Simulation summary

[HSE06] Mg2NbIr(110) surface in F-43m, 9.0 Å slab: calculated bandgap energy = 0.00 eV
[HSE06] ZrTi3Nb3, (001) film, about 15 Å thick (on the ordered crystal's own axes): calculated bandgap energy = 0.00 eV
[HSE06] CaNi2O5 in Pmmn, (100) surface, 5.4 Å film: calculated bandgap energy = 2.20 eV
[r2SCAN+SOC] PtAu3 in R-3m, (11-20) surface, 8.5 Å film: calculated bandgap energy = 0.00 eV
[HSE06] V3WB8 in P6/mmm: calculated bandgap energy = 0.00 eV
[HISS] Sc3Zr2N4 in R-3m: calculated bandgap energy = 0.00 eV
[LDA] Sc3Te4(110) surface in C2/m, 3.9 Å slab: calculated bandgap energy = 0.00 eV
[rev-vdW-DF2] AuSn5P4 in I4/mmm, (001) surface, 13.8 Å film: calculated bandgap energy = 0.00 eV
[HSE06] MoInO4 in P21/c, (001) surface, 7.3 Å film: calculated bandgap energy = 2.22 eV
[HSE06] Zr2PtGe2(100) surface in P4/mbm, 9.8 Å slab: calculated bandgap energy = 0.00 eV
[r2SCANh] Cd4Te3Se in Cm: calculated bandgap energy = 1.40 eV
[HSE06] Sn2HgS3(100) surface in I4/mmm, 5.9 Å slab: calculated bandgap energy = 0.00 eV
[HSE06] ordered Hf0.5Zr1.5Ni3 in Cm: calculated bandgap energy = 0.00 eV
[HSE06] WRh2Cu(100) surface in I4/mmm, 5.8 Å slab: calculated bandgap energy = 0.00 eV
[optB88-vdW] V3C in Cmcm, (110) surface, 8.4 Å film: calculated bandgap energy = 0.00 eV
[HSE12] Mn2Ag2AsS6 in C2/m (remark: not the ground state): calculated bandgap energy = 0.00 eV
[HSE06] ordered KSbS0.5Se1.5 in P1: calculated bandgap energy = 1.99 eV
[GAM] LiCdBO3 in P-1, (110) surface, 8.8 Å film: calculated bandgap energy = 2.52 eV
[HSE06] NaCd4P3(11-20) surface in R-3m, 4.3 Å slab: calculated bandgap energy = 1.23 eV [measured: NaCd4P3 (R-3m): band gap 1.0 eV (nanostructure, diffuse reflectance)]
[HSE06] ordered Mg0.5Cd0.25Zn0.25O(010) surface in Cm, 5.0 Å slab: calculated bandgap energy = 3.22 eV
[r2SCAN] Hf2TiO6(001) surface in P42/mnm, 9.4 Å slab: calculated bandgap energy = 3.37 eV
[TASK] strontium arsenide(0001) surface in P-3m1, 20.2 Å slab: calculated bandgap energy = 1.84 eV
[mBEEF] Au3In2Bi2(110) surface in C2/m, 8.1 Å slab: calculated bandgap energy = 0.00 eV
[HSE06] CeTeCl(001) surface in P4/nmm, 8.1 Å slab (remark: doubtful): calculated bandgap energy = 1.72 eV